DFT results

PdCu3InBi (P-6m2); r²SCAN; V/N: 17.1 Å³ per atom
Al$_4$Ni$_{15}$Ti (P4/mmm, tetragonal), +0.75% biaxial strain in the (110) plane; EAM (force field); V/N: 12.2 Å³ per atom
InLiO (P4/mmm, tetragonal), -0.75% biaxial strain in the (001) plane; SevenNet-l3i5 (machine-learned potential); V/N: 13.3 Å³ per atom
Al$_2$CoIr (P4/mmm, tetragonal), +2% uniaxial strain along [110]; MACE-MPA-0 (machine-learned potential); V/N: 12.8 Å³ per atom
Au$_4$In$_3$Sn (Pmm2, orthorhombic); GGA-PBE; V/N: 22.1 Å³ per atom
rocksalt zirconium(III) nitride (Fm$\bar{3}$m, cubic); GGA-PBE; V/N: 12.1 Å³ per atom [measured: volume 11.99 Å³/atom (diffraction)]
lithium gallium disulfide (LiGaS$_2$) (Pmn2$_1$, orthorhombic); PET-OMat-S+D3(BJ) (machine-learned potential); V/N: 19.6 Å³ per atom [measured: LiGaS2 (Pna21): volume 19.90 Å³/atom (diffraction)]
WMoN2 (P63/mmc), +2% uniaxial strain along [1-100]; MACE-MPA-0 (machine-learned potential); V/N: 10.0 Å³ per atom
tetragonal zinc(II) fluoride; LDA; V/N: 11.1 Å³ per atom [measured: volume 11.55 Å³/atom (diffraction)]
Co2GeS2Se (P21), -1.2% biaxial strain in the (010) plane; PET-OMat-S (machine-learned potential); V/N: 14.4 Å³ per atom
cubic PbTiO3 (Pm-3m), at 6 GPa; PW91; V/N: 12.1 Å³ per atom [measured: PbTiO3 (P4mm) at ambient pressure: volume 12.67 Å³/atom (158 K, diffraction)]
ordered WS$_{1.75}$Se$_{0.25}$ (P3m1, trigonal), +0.8% uniaxial strain along [1-100]; PBE+D3(BJ); V/N: 17.8 Å³ per atom